Computed values

- ordered Sn0.5Si0.5O2 [Cmmm]: PET-OMat-S+D3(BJ) (machine-learned potential) (remark: without LO-TO splitting) maximum zone-center phonon frequency (no LO-TO splitting) 816 1/cm
- GaAl3Sb2As2 [R3m]: AM05 heat of formation -0.19 eV atom⁻¹
- W3HfSi5 [Cm]: TPSS (remark: doubtful: it includes the strain energy of another functional's geometry) heat of formation -0.28 eV atom⁻¹
- Hf2MoTiO8 [Pm]: DFT-PBEsol (remark: not the ground state) density ρ 8.092 g/cm3, ⟨d_NN⟩ 2.008 Å, lattice parameter a 5.267 Å, b lattice parameter 3.351 Å, c 7.547 Å, ∠(a, c) of the conventional cell 104.4 deg
- MgZnO2 [P3m1]: DFT-r2SCAN (remark: doubtful: it includes the strain energy of another functional's geometry) total energy with respect to the Cmmm (form 1) structure -30.01 meV per atom
- B4 MgO: PBE+D3(BJ) calculated minimum direct energy gap 3.434 eV [observed: MgO (Fm-3m): band gap 7.8 eV]
- Bi3InSeTe5 [Cm]: GFN1-xTB (tight binding) frequency of the lowest Γ-point optical mode (negative values denote imaginary frequencies) 26.25 1/cm
- ordered Cd0.75Zn0.25S [P-43m], +3% shear strain between [001] and [110]: HSE06@PBE calculated energy band gap 2.25 eV
- Ni3Zn3GaSb [Amm2], at 4 GPa: DFT (LDA) density of states N(E) averaged over approximately E_F ± 0.2 eV 0.387 states/eV per atom
- ordered Ga0.2Al0.8Sb [R3m]: DFT (LDA) hole effective mass (harmonic mean over directions) 0.144 m₀
- TaNbC [P3m1]: DFT-r2SCAN density of states N(E) averaged over approximately E_F ± 0.2 eV 0.252 states/eV per atom
- cotunnite-type SnCl2 [Pnma], +1.5% biaxial strain in the (100) plane: rev-vdW-DF2 volume per atom 26.3 Å³/atom [observed: unstrained SnCl2 (Pnma): volume 26.49 Å³/atom (diffraction)]
- ThBi2 [P4/nmm], at 2 GPa: DFT-PBEsol density of states N(E) averaged over approximately E_F ± 0.2 eV 0.400 states/eV per atom
- Cu4In3AlO8 [P2/m]: DFT (LDA) (remark: doubtful: it includes the strain energy of another functional's geometry) heat of formation -1.55 eV atom⁻¹
- BaPbNb2O6 [P4/mmm], at 10 GPa: DFT (LDA) density of states N(E) averaged over approximately E_F ± 0.2 eV 0.287 states/eV per atom
- CrWN2 [P-6m2]: rSCAN density of states N(E) averaged over approximately E_F ± 0.4 eV 0.582 states/eV per atom, DOS spin polarization near E_F 74.51 %